First-principles data

When AlB2-type TiB2 is calculated with PET-OMat-S (machine-learned potential), the average volume per atom is 8.6 Å³/atom. Measurements on it find a volume of 8.59 Å³/atom (diffraction).

When Sn2Ge3S2Se3 in R3m (-0.75% axial strain in the [0001] direction) is calculated with MACE-MPA-0 (machine-learned potential), the average volume per atom is 24.4 Å³/atom.

We ran GGA-PBEsol on VNbWC3 in I4mm (+1% uniaxial strain along [100]) and found that its average volume per atom is 10.1 Å³/atom.

When Ga2Al2As3P in R3m is calculated with r²SCAN, the average volume per atom is 22.2 Å³/atom.

We ran rev-vdW-DF2 on Li2PbCl4 in C2/m and found that its average volume per atom is 25.6 Å³/atom.

When low cristobalite (SiO2) ((110) biaxial strain, ε = +1%) is calculated with GGA-PBEsol, the average volume per atom is 15.1 Å³/atom. When unstrained SiO2 (P41212) is measured, the volume is 14.27 Å³/atom (diffraction).

When Si5CGe4 in I-4m2 (P = 12 GPa) is calculated with r²SCAN+SOC, the average volume per atom is 16.9 Å³/atom.

When Sb3AlN3P in P3m1 is calculated with r²SCAN, the average volume per atom is 18.9 Å³/atom.